First-principles data

orthorhombic C1 O4 Ti1 [Cmmm] | DFT (PBEsol) | density: 4.225 g/cm³ | mean distance to the nearest neighbour: 1.714 Å | lattice constant a: 6.120 Å | lattice constant b: 6.171 Å | lattice constant c: 2.578 Å | mean distance from the C site to its 6 nearest neighbours: 1.679 Å
monoclinic europium strontium oxide (EuSrO2) [P2/m], under uniaxial strain of +2.4% in the [001] direction | PET-OMat-S (machine-learned potential) | energy relative to the unstrained cell: 4.199 meV/atom | uniaxial stress, positive in tension: 3.320 GPa
orthorhombic magnesium silicon nitride, under uniaxial strain of +1% in the [100] direction | DFT (PBE) | lattice constant a: 5.362 Å | lattice constant b: 6.467 Å | lattice constant c: 5.023 Å | density: 3.066 g/cm³ | mean distance to the nearest neighbour: 1.837 Å | shortest distance from N to its first shell of neighbours: 1.745 Å [experimental value: MgSiN2 (Pna21): a = 5.282, b = 6.459, c = 4.986 Å (293 K, powder XRD, on the paper's own axes); unstrained MgSiN2 (Pna21): density 3.12 g/cm³ (X-ray density, X-ray powder diffraction)]
SnMgSeTe [R3m] | PET-OMAD-S (machine-learned potential) | elastic constant C44: 30.72 GPa | Poisson's ratio (Hill average): 0.285 | longitudinal speed of sound in a polycrystal: 3.765 km/s | transverse speed of sound in a polycrystal: 2.065 km/s | elastic Debye temperature: 231.4 K
trigonal zirconium(IV) sulfide [P-3m1], under an applied pressure of 3 GPa | DFT (LDA) | volume: 19.7 Å³ per atom
chalcopyrite magnesium silicon arsenide | r²SCAN+D3(BJ) | elastic constant C13: 57.24 GPa | elastic constant C33: 78.03 GPa | elastic constant C44: 48.38 GPa | Poisson's ratio (Hill average): 0.296 | longitudinal speed of sound in a polycrystal: 5.532 km/s | transverse speed of sound in a polycrystal: 2.976 km/s
In2NCl [Pmn21] | DFT (LDA) | formation energy: -0.36 eV per atom
IrPtSi2 [Pmn21], -2.25% uniaxial strain along [010] | DFT (PBEsol) | volume: 14.3 Å³ per atom
IrPt2NiSi4 [Pm] | SevenNet-0 (machine-learned potential) | lowest optical phonon at the zone centre (negative if imaginary): 46.99 cm⁻¹
HfMoSe4 [P-6m2], at 6 GPa | DFT (PBE) | density of states at the Fermi level: 0.228 states/eV per atom
cadmium nickel bromide (CdNi2Br6), nanosheet, uniaxially strained in-plane by +2%, normal to a shortest lattice vector | hybrid DFT (HSE06) | ionization potential: 7.40 eV
hexagonal lithium indate [P6_3/mmc] | DFT (r2SCAN) | formation energy: -1.83 eV per atom
rhombohedral hafnium monocarbide [R3m] | DFT (PBEsol) | theoretical band gap: 0.58 eV
Mg2TiGeO6 [R3] | DFT (PBEsol) (remark: without LO-TO splitting) | highest zone-center phonon frequency: 694 cm⁻¹
orthorhombic As1 Ga2 In1 P2 [Imm2], under uniaxial strain of -1.2% in the [100] direction | DFT (PBE) | energy relative to the unstrained cell: 1.145 meV/atom | uniaxial stress, positive in tension: -1.294 GPa
LiAgIn2Te4 [I-4] | PBE+D3 | hole mass (harmonic mean over directions): 0.211 m_e | shear modulus (Hill average): 12.79 GPa | Young's modulus (Hill average): 34.24 GPa | elastic constant C11: 44.86 GPa | elastic constant C12: 29.43 GPa
monoclinic hafnium tungsten silicide (HfW2Si6) [C2/m] | DFT (r2SCAN) | formation energy: -0.30 eV per atom
tetragonal magnesium lanthanum oxide (MgLa2O4) [I4/mmm], +1.6% biaxial strain parallel to (001) | DFT (PBEsol) | energy relative to the unstrained cell: 4.943 meV/atom | mean in-plane stress, positive in tension: 3.608 GPa
monoclinic manganese thiophosphate [C2/m], +1.8% [010]/[100] shear strain | DFT (PBE) | largest spin moment on one atom: 4.130 μB [experimental value: unstrained MnPS3 (monoclinic layered, antiferromagnetic, C2/m): ordered moment 4.43 μB (for Mn, neutron powder diffraction)]
WO2 [P42/mnm], on the lattice of SnO2 | DFT (PBEsol) | mean distance to the nearest neighbour: 2.007 Å | mean distance from the W site to its 6 nearest neighbours: 2.070 Å
In2Ga2PAs3 [R3m] | DFT (PBEsol) | formation energy: -0.24 eV per atom
monoclinic S7 Se1 W4 [Pm], -2.4% biaxial strain in (001), no Poisson relaxation | MACE-MPA-0+D3(BJ) (machine-learned potential) | energy relative to the unstrained cell: 21.85 meV/atom | mean in-plane stress, positive in tension: -8.735 GPa
CoPt2NiAl4 [I4mm], +2% biaxial strain in the (001) plane | DFT (r2SCAN) | density of states within about 0.2 eV of the Fermi level: 0.354 states/eV per atom | spin polarisation near the Fermi level: -17.33 % | largest spin moment on one atom: 1.349 μB
TaWAl [P-6m2] | EAM (force field) | volume: 17.4 Å³ per atom